brownmillerite Sr<sub>2</sub>In<sub>2</sub>O<sub>5</sub> (space group Ima2, No. 46) by GGA-PBE => density 5.56 g/cm^3, formation energy ΔE<sub>cp</sub> relative to the most competing phases 28 meV per atom, E<sub>coh</sub> per atom 4.69 eV/atom
lithium iron sulfide LiFeS<sub>2</sub> (space group I-42d, No. 122) by r²SCAN => magnetic moment per atom 0.00 μB/atom
HfTaRh<sub>2</sub> intermetallic (space group P4/mmm, No. 123) by GGA-PBE => density 14.08 g/cm^3, E<sub>coh</sub> per atom 7.09 eV/atom, DOS(E<sub>F</sub>) 0.96 per eV per atom
Cs<sub>2</sub>MoCl<sub>6</sub> (caesium hexachloromolybdate(IV)) (space group Fm-3m, No. 225) by r²SCAN+U+rVV10 (remark: the magnetic order is undecided) => highest magnetic moment on any atom 1.45 Bohr magnetons, saturation magnetization 0.09 T, ferromagnetic stabilization energy relative to the lowest competing magnetic order 0.0 meV per magnetic atom
NaScSe2 (space group R-3m) by diffusion Monte Carlo on cohesion (with LDA's fixed nodes, against r²SCAN) => cohesive energy correction ΔE<sub>coh</sub> from diffusion quantum Monte Carlo -0.07 eV/atom
magnesium manganese vanadium sulfide Mg<sub>6</sub>MnVS<sub>8</sub> (space group Fm-3m, No. 225) by GGA-PBE => heat of formation -1.22 eV/atom
Na<sub>2</sub>S (disodium sulfide) (space group Pmm2, No. 25) by r²SCAN => density 1.81 g/cm^3, E<sub>coh</sub> per atom 2.88 eV/atom [measured: Na2S (Fm-3m): density = 1.9 g/cm³, cohesive energy = 2.94 eV per atom (heats of formation)]
cubic perovskite CsYbF<sub>3</sub> by PBE0 => calculated band gap E<sub>g</sub> 2.56 eV
Ca2N (space group R-3m) by GGA-PBE => V/N 24.1 Å3/atom [measured: volume = 24.02 Å³/atom (298 K, diffraction)]
Bi1 Br1 Cd1 O2 (space group Cmcm, No. 63) by r²SCAN+D4 => V/N 19.1 Å3/atom
Cd2UF7 (space group I4/mmm, no. 139) by r²SCAN => magnetic moment per atom 0.00 μB/atom
GdIrZn3Ga (space group Cmcm) by r²SCAN+rVV10 (remark: the magnetic order is undecided) => magnetic moment per atom 0.00 μB/atom